orthorhombic Pb2GaNbO6 (Amm2, no. 38) by MACE-MPA-0 (machine-learned potential) -> volume 14 Å³/atom
rhombohedral InGaAl2O6 (R3, no. 146) by PBE (remark: doubtful: it includes the strain energy of another functional's geometry) -> formation energy -2.3 eV/atom
cubic RuCoAl2 (Fm-3m, no. 225) by MACE-MPA-0 (machine-learned potential) -> lowest optical phonon at the zone centre (negative if imaginary) 219.6 cm⁻¹
PdSi (P213) by MACE-MPA-0 (machine-learned potential) -> volume 14 Å³/atom; vs experiment: PdSi (Pnma): volume = 14.51 Å³/atom (diffraction)
orthorhombic indium niobate (InNbO4) (Cmmm, no. 65) by PBEsol (remark: without LO-TO splitting) -> highest zone-center phonon frequency 774 cm-1; vs experiment: InNbO4 (P2/c): highest zone-centre phonon = 817 cm⁻¹ (powder, Raman spectroscopy)
spinel tricobalt tetrasulfide, under +2.4% shear between [110] and [001] by PBE -> mean distance to the nearest neighbour 2.164 Å, shortest distance from Co to its first shell of neighbours 2.124 Å, longest distance from Co to its first shell of neighbours 2.258 Å
orthorhombic VWO5 (Pmn2_1, no. 31), +2.4% biaxial strain in (001), no Poisson relaxation by r²SCAN -> net magnetic moment 0.1 μB/atom
orthorhombic Ca2BiNbO6 (Pmm2, no. 25) by PBE (remark: doubtful) -> hole mass (harmonic mean over directions) 1.110 m_e
tetragonal Hg2SSe (P-4m2, no. 115) by PET-OMAD-S (machine-learned potential) -> bulk modulus 53 GPa
SnGeS2Se2, nanosheet, -1% uniaxial strain along the shortest lattice vector by MS2 -> ionization energy 6.0 eV
Zr2TiSiO8 (Cmmm), -3% uniaxial strain along [100] by PBE -> lattice constant a 6.360 Å, lattice constant b 6.641 Å, lattice constant c 6.236 Å, density 4.872 g/cm³, mean distance to the nearest neighbour 1.882 Å, shortest distance from Si to its first shell of neighbours 1.770 Å
GaAl2N3 (Cm), +1.2% biaxial strain in the (001) plane by PBE -> mean electron effective mass 0.25 m_e